Simulation summary

LaFe2Ge2 in I4/mmm, +1.6% uniaxial strain along [100], other dimensions held / r2SCAN / lowest optical phonon at the zone centre (negative if imaginary): 104.3 cm⁻¹
YBi₃O₄Se₂ in Amm2 / HSE06 / computed band gap: 2.13 eV
Y-Cu-Zn compound YCu₄Zn₂ in I4/mmm / PET-OMat-S (machine-learned potential) / shear modulus (Hill average): 36.01 GPa / Young's modulus (Hill average): 96.60 GPa / elastic constant C11: 153.9 GPa / elastic constant C12: 90.91 GPa / elastic constant C13: 58.00 GPa / elastic constant C33: 192.2 GPa
YGaCO in R-3m / HSE12 / elastic constant C13: 97.66 GPa / elastic constant C33: 272.2 GPa / elastic constant C44: 100.2 GPa / Poisson's ratio (Hill average): 0.230 / longitudinal speed of sound in a polycrystal: 7.320 km/s / transverse speed of sound in a polycrystal: 4.334 km/s
K₂AgCuTe₂ (potassium silver copper telluride) in P-6m2 / PET-MAD-S 1.6+D3(BJ) (machine-learned potential) / elastic constant C44: 15.32 GPa / Poisson's ratio (Hill average): 0.239 / longitudinal speed of sound in a polycrystal: 3.386 km/s / transverse speed of sound in a polycrystal: 1.983 km/s / elastic Debye temperature: 212.1 K
CrB-type YGe, +3.6% shear strain between [010] and [100] / HSE06 (remark: without LO-TO splitting) / top optical phonon: 213 cm⁻¹
Ir-Rh-Zn-Ga compound IrRhZnGa in F-43m, -3% biaxial strain in the (110) plane / optB86b-vdW / computed band gap: 0.00 eV
chalcopyrite ZnGeAs2 in I-42d / r2SCAN / volume: 22.6 Å³ per atom [observed: volume = 22.40 Å³/atom (diffraction)]
InAlSb2 in P3m1 / AM05 / volume: 32.1 Å³ per atom
La-Sc-Ni-In compound LaScNi₄In₂ in P-6m2, on the lattice of LaYNi4In2 / HSE06 / computed band gap: 0.00 eV
Al5N2As2Sb in R3m / PBEsol / volume: 18.1 Å³ per atom
Al₂Se₅ (aluminum selenide) in C2/m / HSE06+D3(BJ) / shear modulus (Hill average): 19.13 GPa / Young's modulus (Hill average): 46.59 GPa / Poisson's ratio (Hill average): 0.217